DFT results

Crystal; Space group; experiment; Method; Result
BaCaTc2O8; P-3m1; -; DFT-r2SCAN; magnetic moment 0.00 μB per atom
Zn2MoO4(SeO3); P21; -; DFT-r2SCAN; "electron effective mass at 4° from the a axis 2.5 m_0; electron effective mass along [010] 6.1 m_0; electron effective mass in a direction tilted 4 degrees from the perpendicular to the ab plane 9.7 m_0"
Y3Pd2Ga9; Immm; -; DFT-r2SCAN; "average Bader volume of Y 15.8 Å3; average Bader volume of Pd 20.0 Å3; average Bader volume of Ga 18.2 Å3"
LaScZn2; P4/mmm, tetragonal; -; DFT-r2SCAN; "hyperbolic bandwidth 0.00 eV; mean interband ε″ (800–2500 nm) 30"
Y2IrSi2; C2/m, monoclinic; -; DFT-r2SCAN; net spin magnetic moment including spin–orbit interaction 0.60 μB per formula unit
FrLi2I3; P-4m2; -; r²SCAN+rVV10; "basal-plane hole effective mass 2.9 m_0; hole effective mass along c 12 m_0"
C10H8FNO4; P-1, triclinic; -; r²SCAN+rVV10; ΔEf -0.25 eV atom⁻¹
Rh2SiSb; Pmn21, orthorhombic; -; DFT-r2SCAN; "average Bader volume of Rh 17.1 Å3; average Bader volume of Si 12.6 Å3; average Bader volume of Sb 18.1 Å3"
(XeF2)(IF5); I4/m, tetragonal; -; r²SCAN+rVV10; "I quadrupolar coupling constant CQ (absolute value) 799 MHz; max. NQR freq. (I) 240 MHz"
Ag3Cl4F; Cc, monoclinic; -; r²SCAN+rVV10; "hole eff. mass (6° from c) 1.3 m_0; effective hole mass along a direction tilted 6° from the normal to the b–c plane 2.6 m_0; hole effective mass along the b axis 3.2 m_0"
Sr2CaAu4Sn3; P-4m2; -; DFT-r2SCAN; "average partial charge on strontium by Bader partitioning 1.44 e; average partial charge on calcium by Bader partitioning 1.36 e; average partial charge on gold by Bader partitioning -1.13 e; average partial charge on tin by Bader partitioning 0.10 e"
Ba2Cu2Al; Immm, orthorhombic; -; DFT-r2SCAN; "interband ε2 at 3 eV 6.4; interband ε2 at 5 eV 4.4"
BaCoPuO6; P-31c, trigonal; -; r²SCAN+U; "ΔE_hull 91 meV atom⁻¹; ρ 6.57 g cm⁻³; formation energy per atom including spin-orbit coupling -2.404 eV atom⁻¹"
PbEr2S4; Pnma; -; r²SCAN shifted to the HSE06 gap; "RI at 589 nm (along a) 2.79; b-axis refractive index at 589 nm 2.82; refractive index n in the crystallographic c direction at λ = 589 nm 2.80"
CuV2F12; P-1, triclinic; -; r²SCAN+rVV10; "second-order elastic constant C45 -2.9 GPa; second-order elastic constant C46 2.2 GPa; second-order elastic constant C56 -3.3 GPa"
La4Zr3O12; P-1; -; DFT-r2SCAN; "second-order elastic constant C24 12.8 GPa; second-order elastic constant C25 -3.6 GPa; second-order elastic constant C26 -12.8 GPa; second-order elastic constant C34 12.0 GPa; second-order elastic constant C35 -2.7 GPa; second-order elastic constant C36 -0.3 GPa"
CoIn2Te4; I-42m, tetragonal; -; r²SCAN+rVV10; ⟨μ_spin(Co)⟩ including induced moments 3 μB
LiNO2·H2O; P21/c; -; DFT-HSE06; "theoretical Eg^dir 4.82 eV; theoretical band gap including spin-orbit coupling 4.80 eV"
NdMgGa; P-62m, hexagonal; -; DFT-r2SCAN; "second-order elastic constant C11 106 GPa; second-order elastic constant C12 29.2 GPa; second-order elastic constant C13 39.5 GPa; second-order elastic constant C33 104 GPa; second-order elastic constant C44 59.9 GPa"
C15H16N2OS; P21, monoclinic; -; r²SCAN+rVV10; "DOS effective mass md* of the conduction band 6.7 m_0; conduction band effective density of states Nc at room temperature 4.4e+20 cm^-3; CB1–CB2 separation 0.00 eV; effective hole mass 23 m_0; mh* (DOS) 18 m_0; NV (300 K) 1.8e+21 cm^-3"
Cs3CuCd2F9; C2/m; -; r²SCAN+U; atomic volume 16.9 A^3/atom
chalcopyrite MgSiN2; I-42d, tetragonal; MgSiN2 (Pna21): longitudinal speed of sound = 10.33 km/s (polycrystal), transverse speed of sound = 5.99 km/s (polycrystal), mean speed of sound = 6.65 km/s (polycrystal), Debye temperature = 900 K (polycrystal, from elastic constants); DFT-r2SCAN; "ratio of bulk modulus to shear modulus 1.76; compressional wave velocity 10.2 km/s; shear-wave speed cs 5.81 km/s; average elastic wave velocity vm 6.46 km/s; TD 877 K; minimum lattice thermal conductivity κ_min 2.5 W/mK"
LaIrSe3; Pnma, orthorhombic; -; DFT-r2SCAN; centroid of the occupied Se 4p PDOS (E_VBM = 0) -3.49 eV
Nd2Ti2O5S2; I4/mmm, tetragonal; -; DFT-r2SCAN; me* in the ab plane 0.62 m_0